How well do first-principles methods describe Ti3AlC (Pm-3m)?

Shear modulus
- calculated, PET-OMAD-S (machine-learned potential): 91.84 GPa
- calculated, PBE: 102 GPa
- calculated, PBEsol: 108.5 GPa
- calculated, r2SCAN: 109 GPa
- calculated, r²SCAN+rVV10: 110 GPa
- calculated, HSE06: 118.5 GPa
- calculated, MACE-MPA-0 (machine-learned potential): 87.16 GPa
- lab: 83.4 GPa (powder)

Bulk modulus
- calculated, HSE06: 171.3 GPa
- calculated, PBE: 154 GPa
- calculated, r2SCAN: 162 GPa
- calculated, r²SCAN+rVV10: 165 GPa
- calculated, MACE-MPA-0 (machine-learned potential): 157.5 GPa
- calculated, PET-OMAD-S (machine-learned potential): 148.6 GPa
- calculated, PBEsol: 162.8 GPa
- lab: 140.4 GPa (powder)

Lattice constant a
- calculated, PBEsol: 4.141 Å
- calculated, r2SCAN: 4.167 Å
- calculated, PBE: 4.179 Å
- lab: 4.156 Å (powder)
- lab: 4.15 Å (ordered fcc)

Young's modulus
- calculated, PET-OMAD-S (machine-learned potential): 228.5 GPa
- calculated, PBE: 250 GPa
- calculated, r²SCAN+rVV10: 271 GPa
- calculated, MACE-MPA-0 (machine-learned potential): 220.8 GPa
- calculated, r2SCAN: 266 GPa
- calculated, HSE06: 288.9 GPa
- calculated, PBEsol: 266.4 GPa
- lab: 208.9 GPa (powder)

Poisson's ratio
- calculated, HSE06: 0.219
- calculated, PET-OMAD-S (machine-learned potential): 0.244
- calculated, PBEsol: 0.227
- calculated, MACE-MPA-0 (machine-learned potential): 0.266
- calculated, r2SCAN: 0.228
- lab: 0.25 (powder)